Computed values

Cd4MgSe3Te2 (Cm, #8), Ga atom occupying a Cd lattice site (Ga_Cd) (site 4 of 4), on 1 of 12 sublattice sites by PBEsol → lattice parameter along the a axis 14.54 Å, length of lattice vector b 4.443 Å, unit cell dimension c 10.73 Å, average bond length at the dopant site (4 nearest neighbors) 2.601 Å, ΔV/V (per-atom volumes) -0.282 %
MnS (manganese sulfide) (R-3m, #166), neutral interstitial H atom (H_i), cell size N_atoms = 28 by PBEsol → cell spin magnetic moment 1 μ_B, maximum atom-resolved spin moment 3.927 μ_B
Cd3Hg3SSe5 (P3m1), Te substituting for Se (site 3 of 5), 1 in 15 by PBEsol → calculated E_LUMO − E_HOMO 0.000 eV
Hf2TaNb2C5 (hafnium tantalum niobium carbide) (C2/m, #12) by r2SCAN → N(E) within ~0.4 eV of EF 0.284 states/eV per atom
MgZnO2 (R-3m), neutral Mg-on-Zn antisite, 28-atom cell, from the pure elements by PW91 (remark: doubtful: it includes the strain energy of another functional's geometry) → energy of formation -2.90 eV
ScInN2 (R-3m), (10-10) surface, 5.6 Å film by PBEsol → work function φ 4.60 eV
InGa2Sb3 (indium gallium antimonide) (I-4m2, #119) by PET-OMat-S (machine-learned potential) → C44 30.14 GPa, Hill-averaged Poisson ratio 0.263, calculated Vickers hardness (empirical relation) 3.417 GPa, aggregate compressional wave velocity VP 3.631 km s⁻¹, transverse wave speed cT in a polycrystalline solid 2.059 km s⁻¹, θD^el 214.4 K
In3Al2ScY2N8 (Cmm2, #35) by r2SCAN → formation energy from the elements -0.90 eV atom⁻¹
WMoTe4 (tungsten molybdenum telluride) (P21/m, #11), neutral interstitial O atom (O_i), 24-atom cell, chemical potentials of the pure elements by r2SCAN (remark: doubtful: it includes the strain energy of another functional's geometry) → energy of formation -0.29 eV
NaHg (Cmcm), (001) surface, 5.3 Å film by PBE → work function φ 2.75 eV
Pt2Al3 intermetallic (P-3m1, #164), In atom occupying an Al lattice site (In_Al) (11-fold site), on 1 of 18 sublattice sites by r2SCAN → N(E) within ~0.4 eV of EF 0.178 states/eV per atom
GeCr2SiTe6 (R3), sheet, 1 layer by r2SCAN+rVV10 → maximum atom-resolved spin moment 3.230 μ_B
Au2Tl3Ga intermetallic (Fmm2, #42) by PBE → mean Ga–neighbor distance (15 nearest neighbors) 3.504 Å
InGaAlAs3 (indium gallium aluminum arsenide) (P3m1, #156), (11-20)-oriented surface, 6.2 Å thick by HSE06@PBE → calculated E_gap 0.90 eV
LaSiGeNbO8 (I-4m2) by r2SCAN+rVV10 → formation energy from the elements -2.81 eV atom⁻¹
PtPb intermetallic, (10-10)-cut slab, thickness ~11 Å, Bi replacing the outermost Pb atoms by PBE → ⟨dNN⟩ 2.797 Å, separation of the outermost nuclei along the surface normal 9.751 Å, dNN between a substituted site and the rest of the film 2.857 Å
ZrReSi (P31m), neutral H interstitial, 27-atom cell, from the pure elements by LDA (remark: doubtful: it includes the strain energy of another functional's geometry) → energy of formation -0.47 eV
TaVNbTe6 (Cm) by PBEsol → formation energy from the elements -0.41 eV atom⁻¹
K2Mg3Ga3 (R3m), neutral Mg-on-Ga antisite (next to 4 Ga and 4 K), 32-atom cell by PBEsol → mean outward relaxation of the nearest neighbours around the defect 0.033 Å, maximum host-atom displacement 0.076 Å
As2Sb2Br3Cl3I6, freestanding sheet by r2SCAN → ⟨dNN⟩ 2.532 Å, separation of the outermost nuclei along the surface normal 3.546 Å, lattice parameter along the a axis 7.501 Å, length of lattice vector b 12.99 Å, average Cl nearest-neighbor distance 2.223 Å, average Br nearest-neighbor distance 2.401 Å
B1 LiCl by PBEsol → volume per atom 16.4 Å³ per atom; vs measured: volume = 17.00 Å³/atom (diffraction)
ScHfSi (scandium hafnium silicide) (P63/mmc, #194), (10-10)-oriented surface, 4.0 Å thick by PBEsol → surface energy γ 1.65 J/m²
Ti2TaWN2 (titanium tantalum tungsten nitride) (P4mm, #99), neutral N-site vacancy (V_N) (next to 4 Ta, 1 Ti and 1 W), cell size N_atoms = 24 by PBEsol → N(E) within ~0.4 eV of EF 0.753 states/eV per atom
ZrHfAg4Ba2O8 (P-1, #2) by PBEsol (remark: doubtful) → direction-averaged hole mass mh (harmonic mean) 1.580 m_e